CaPbSe$_{2}$ (R$\bar{3}$m) was studied in HLE17, where its electron effective mass equals 0.29 electron masses. CaLaPd$_{2}$As$_{2}$ (P$\bar{3}$m1) was studied in PET-OMat-S (machine-learned potential), where its bulk modulus equals 75 GPa. Hf$_{3}$S (R$\bar{3}$c) (at the lattice parameters of Ti$_{3}$S) was studied in PET-OMat-S (machine-learned potential), where its lowest optical phonon at the zone centre (negative if imaginary) equals 68.04 cm⁻¹. antiperovskite Ca$_{3}$SnO (Pm$\bar{3}$m) (+1.5% biaxial strain parallel to (111), zero out-of-plane strain) was studied in CHGNet 0.3.0 (machine-learned potential), where its lowest optical phonon at the zone centre (negative if imaginary) equals -162.8 cm⁻¹. cubic perovskite strontium titanate was studied in GGA-PBEsol, where its volume equals 11.8 Å³ per atom. When it is measured, the volume is 11.91 Å³/atom (diffraction). ZnAl$_{2}$Se$_{3}$Te (P1) was studied in WC (remark: doubtful: it includes the strain energy of another functional's geometry), where its formation energy equals -0.68 eV per atom. Within PET-MAD-S 1.6 (machine-learned potential), CdZn$_{2}$O$_{3}$ (Cmc2$_{1}$) is found to have a volume of 13.1 Å³ per atom. InGa3P3Sb (R3m) was studied in r²SCAN, where its lowest optical phonon at the zone centre (negative if imaginary) equals 45.71 cm⁻¹. CaLu$_{2}$AlO (P4/mmm) was studied in HSE, where its bulk modulus equals 76 GPa. HfNi$_{2}$B$_{2}$ (I4/mmm) was studied in SevenNet-l3i5 (machine-learned potential), where its formation energy equals -0.69 eV per atom. Cs$_{2}$TiBr$_{4}$Cl$_{2}$ (I4/mmm) (at the lattice parameters of Rb$_{2}$TiBr$_{4}$Cl$_{2}$) was studied in GGA-PBEsol, where its static dielectric constant equals 7.6. AlBN$_{2}$ (P$\bar{4}$m2) was studied in GGA-PBEsol, where its density equals 3.386 g/cm³, its mean distance to the nearest neighbour equals 1.693 Å, its lattice constant a equals 2.796 Å, its lattice constant c equals 4.128 Å and its mean distance from the N site to its 2 nearest neighbours equals 1.643 Å. Ta5V (Cmmm) (+1.5% biaxial strain in the (010) plane) was studied in r²SCAN, where its density of states within about 0.2 eV of the Fermi level equals 1.396 states/eV per atom, its energy relative to the unstrained cell equals 5.836 meV/atom and its mean in-plane stress, positive in tension equals 3.364 GPa. Within LDA, hexagonal tungsten disilicide (P6$_{2}$22) is found to have a volume of 13.1 Å³ per atom. When WSi2 (I4/mmm) is measured, the volume is 13.48 Å³/atom (diffraction). tetragonal CsZn4Bi3 (P4/mmm) was studied in GGA-PBEsol (remark: without LO-TO splitting), where its highest zone-center phonon equals 162 cm⁻¹. Within GGA-PBEsol, Cu$_{3}$PSe$_{4}$ (copper selenophosphate) (P$\bar{4}$3m) is found to have a density of states within about 0.2 eV of the Fermi level of 0.337 states/eV per atom, a shear modulus (Hill average) of 24.64 GPa, a Young's modulus (Hill average) of 66.59 GPa, an elastic constant C11 of 94.64 GPa, an elastic constant C12 of 64.72 GPa and an elastic constant C44 of 34.42 GPa. BaSrCrTaO$_{6}$ (F$\bar{4}$3m) was studied in TM (remark: not the ground state), where its electron effective mass equals 0.57 electron masses. Within LDA, SnSiGe$_{2}$ (Pm) (remark: doubtful: it includes the strain energy of another functional's geometry) is found to have a formation energy of 0.08 eV per atom. Ga$_{2}$ZnGeO$_{6}$ (R3) was studied in HSE, where its lowest optical phonon at the zone centre (negative if imaginary) equals 123.2 cm⁻¹. AgInTe$_{2}$ (silver indium telluride) (R3m) was studied in LDA, where its density of states within about 0.2 eV of the Fermi level equals 0.181 states/eV per atom, its mean Fermi velocity equals 3.815 10⁵ m/s, its energy relative to the I-42d structure equals 52.86 meV/atom, its shear modulus (Hill average) equals 10.58 GPa, its Young's modulus (Hill average) equals 29.55 GPa and its Poisson's ratio (Hill average) equals 0.397. Within r²SCAN+SOC, ZrNbW$_{2}$N$_{2}$ (Amm2) is found to have a volume of 13.5 Å³ per atom. Within GGA-PBEsol, Au$_{3}$Zn (I4/mmm) is found to have a lowest optical phonon at the zone centre (negative if imaginary) of 55.93 cm⁻¹. Within PET-OMAD-S (machine-learned potential), Mo$_{3}$Ta$_{2}$NbC$_{6}$ (P$\bar{3}$m1) is found to have a formation energy of -0.29 eV per atom. BaCa3Zn2 (P4mm) was studied in PBEsol+SOC (remark: doubtful), where its density of states within about 0.2 eV of the Fermi level equals 0.850 states/eV per atom.